Calculated properties

Mg4Hg2SeSTe4 [No. 5] was studied in PET-OMat-S (machine-learned potential), where its lowest optical phonon frequency at Γ (imaginary shown as negative) equals 18.29 cm⁻¹.

Pt3Al7 [No. 229] was studied in PET-MAD-S 1.6 (machine-learned potential), where its volume per atom equals 16.9 Å^3/atom.

Hf4CN2 [I-4m2] (-2.25% uniaxial strain along [110]) was studied in PBE, where its volume per atom equals 13.6 Å^3/atom.

lithium iodide [No. 225] (2 GPa) was studied in GW (G₀W₀@PBE), where its computed band gap E_g equals 6.04 eV. When LiI (Fm-3m) at ambient pressure is measured, the band gap is 5.9 eV.

PbSnHfNbO6 [No. 216] was studied in PBEsol, where its enthalpy of formation equals -2.30 eV atom⁻¹.

orthorhombic tridymite (silica) [No. 20] ([010] axis strained uniaxially by +3%) was studied in non-SCC DFTB (tight binding), where its volume per atom equals 14.0 Å^3/atom. As measured, unstrained SiO2 (C2221) has a volume of 15.08 Å³/atom (diffraction).

Within rev-vdW-DF2, GaB3N2As2 [No. 160] is found to have an enthalpy of formation of -0.13 eV atom⁻¹.

Within MACE-MPA-0 (machine-learned potential), Pb2LaIrO6 [R-3] is found to have a c44 of 34.11 GPa, a Poisson's ratio (Voigt–Reuss–Hill average) of 0.356, a longitudinal wave velocity of the polycrystalline aggregate of 3.556 km/s, a transverse sound velocity v_t of the polycrystalline aggregate of 1.682 km/s and a Θ_D (elastic) of 225.9 K.

Within LDA, SnSi4C5 [Imm2] (-0.5% biaxial strain in the (001) plane) is found to have a computed E_g (direct) of 0.994 eV.

Within r²SCAN, ZrWSn2Se4S4 [C2/m] is found to have a volume per atom of 25.4 Å^3/atom.

Pt2HgTe3 [No. 164] was studied in MACE-MPA-0 (machine-learned potential), where its c44 equals 3.06 GPa and its Poisson's ratio (Voigt–Reuss–Hill average) equals 0.408.

WMo [Cmmm] was studied in LDA (remark: doubtful: it includes the strain energy of another functional's geometry), where its enthalpy of formation equals 0.01 eV atom⁻¹.

Ge2Sc2Te5 [No. 164] was studied in LDA, where its volume per atom equals 27.1 Å^3/atom.

thallium hexachlorostannate [No. 225] (biaxially strained by -3.6% in the (001) plane) was studied in PBEsol0, where its computed band gap E_g equals 4.13 eV.

Sr2ZrNbO6 [P4/mmm] (at 9 GPa) was studied in r²SCAN, where its unit-cell parameter a equals 4.030 Å, its cell length c equals 8.066 Å, its calculated density equals 5.773 g/cm3, its mean NN distance equals 2.168 Å and its average of the 6 shortest interatomic distances from the Zr site equals 2.029 Å.

InAlO3 [No. 8] ([001] axis strained uniaxially by -0.75%) was studied in PBE, where its unit-cell parameter a equals 12.20 Å, its b-axis length equals 3.131 Å, its cell length c equals 6.421 Å, its calculated density equals 5.367 g/cm3, its mean NN distance equals 1.916 Å and its shortest Al nearest-neighbour distance equals 1.815 Å.

Within MEAM (force field), iron palladium [No. 166] is found to have a c44 of 30.83 GPa.

Within PW91, NiAs2O6 [No. 162] (biaxially strained by -1% in the (0001) plane) is found to have a net magnetization of 0.22 Bohr magnetons per atom.

titanium(III) oxychloride [No. 59] (biaxially strained by +3% in the (001) plane) was studied in LDA (remark: doubtful), where its ΔE vs. the undeformed cell equals 17.03 meV per atom.

Hf2TiNbO8 [No. 1] was studied in r²SCAN (remark: doubtful), where its DOS within ~0.4 eV of E_F equals 0.188 states/eV per atom and its spin polarisation in the vicinity of the Fermi level equals 83.55 %.

Within MACE-MPA-0 (machine-learned potential), CoFe3B4 [No. 6] (biaxially strained by -1.2% in the (010) plane) is found to have a ΔE vs. the undeformed cell of 2.312 meV per atom and a mean biaxial stress (tension positive) of -4.059 GPa.

tantalum nitride [No. 194] was studied in PBE, where its DOS within ~0.2 eV of E_F equals 0.225 states/eV per atom.

Within PBE+D3(BJ), NbSSe [R3m] is found to have a volume per atom of 19.6 Å^3/atom.

FeCo2PtNi4 [P4mm] was studied in EAM (force field), where its c44 equals 110.3 GPa, its Poisson's ratio (Voigt–Reuss–Hill average) equals 0.342, its longitudinal wave velocity of the polycrystalline aggregate equals 4.910 km/s, its transverse sound velocity v_t of the polycrystalline aggregate equals 2.405 km/s and its Θ_D (elastic) equals 358.6 K.